quartz-type BAsO4 (P3121): theory against experiment

Lattice constant a
- calculated, r²SCAN: 4.563 Å
- lab: 4.547 Å (diffraction)
- lab: 4.562 Å (quartz type)